How well do first-principles methods describe KAlSi2O6 (I41/a)?

Density
- calculated, r2SCAN+rVV10: 2.52 g/cm³
- experiment: 2.5 g/cm³ (leucite)
- experiment: 2.49 g/cm³ (leucite)
- experiment: 2.45 g/cm³ (leucite)

Static dielectric constant
- calculated, r2SCAN+rVV10: 6.3
- experiment: 7.13 (leucite, at radio frequency)
- experiment: 6.78 (leucite, 60 Hz, 250 mesh powder in liquid, powder in dielectric liquid)
- experiment: 6.8 (leucite)

Volume
- calculated, r2SCAN+rVV10: 14.41 Å³/atom
- experiment: 14.43 Å³/atom (diffraction)